First-principles data

crystal	symmetry	system	functional	remark	result	measured
HfNb3C3Si	R3m, no. 160	-	LDA	-	mean density of states in a window of roughly ±0.2 eV centred on E_F 0.474 states/eV per atom	-
NbVRu3Ge2	R3m, no. 160	-	TPSS	-	mean density of states in a window of roughly ±0.2 eV centred on E_F 0.076 states/eV per atom	-
Y2W	I4/mmm, no. 139	-	AM05	-	mean density of states in a window of roughly ±0.2 eV centred on E_F 1.499 states/eV per atom; average Fermi velocity 3.274 10⁵ m/s	-
Ni3GeS2	P63/mmc	-	r2SCAN+D3(BJ)	-	density ρ 5.863 g/cm³; mean distance to the closest neighbouring atom 2.246 angstrom; lattice parameter a 3.786 angstrom; lattice parameter c 14.28 angstrom; mean S-site bond distance (CN = 4) 2.294 angstrom	-
MoN	Pnma	-	HSE06	-	mean density of states in a window of roughly ±0.2 eV centred on E_F 0.247 states/eV per atom	-
Ba3Zn4Ge2	C2/m, no. 12	-	PET-MAD-S 1.6 (machine-learned potential)	without LO-TO splitting	maximum zone-center phonon frequency (no LO-TO splitting) 175 1/cm	-
C16H6S6	C2/c	at 1 GPa	r2SCAN+D4	-	average volume per atom 11.9 Å^3/atom	C16H6S6 (C2/c) at ambient pressure: volume 12.73 Å³/atom (160 K, diffraction)
Sc2InGa2N5	P-1, no. 2	P-1 configuration, 44% heteroatomic pairs	PBEsol	-	enthalpy of formation -0.82 eV per atom	-
YNb2Al4	I4/mmm, no. 139	-	MACE-MPA-0 (machine-learned potential)	-	incompressibility 113 GPa	-
C5H5Br2N	Pca21	at 3 GPa	vdW-DF-C09	doubtful: it relaxed to a cell whose proportions differ from the given one's by over 8%	average volume per atom 11.0 Å^3/atom	C5H5Br2N (Pca21) at ambient pressure: volume 13.58 Å³/atom (297 K, diffraction)
Sr3In2O6	I4/mmm, no. 139	-	r2SCAN+rVV10	-	strong-absorption edge at α = 10 × 10⁴ cm⁻¹ 4.150 eV; power reflection coefficient at 589 nm 13.18 %; refractive index at a wavelength of 589 nm 2.140; k (589 nm) 0.003; refractive index at a wavelength of 193 nm 2.195; k (193 nm) 0.646	-
Na2TaBiSe6	R-3	-	PBEsol	doubtful	mean density of states in a window of roughly ±0.2 eV centred on E_F 0.564 states/eV per atom	-
HgSbAs	C2/m, no. 12	-	TM	-	mean density of states in a window of roughly ±0.2 eV centred on E_F 0.339 states/eV per atom	-
Fe3Pt2Ni	C2/m, no. 12	at 9 gigapascals	vdW-DF-C09	-	net spin moment 1.56 μB per atom	-
Ti2Cu3	I4/mmm, no. 139	-	HISS	-	mean density of states in a window of roughly ±0.2 eV centred on E_F 0.374 states/eV per atom; spin polarization near E_F -10.44 %	-
W2VTaS8	Imm2, no. 44	-	LDA	-	mean density of states in a window of roughly ±0.4 eV centred on E_F 0.396 states/eV per atom; maximum site-projected spin moment 0.003 μ_B	-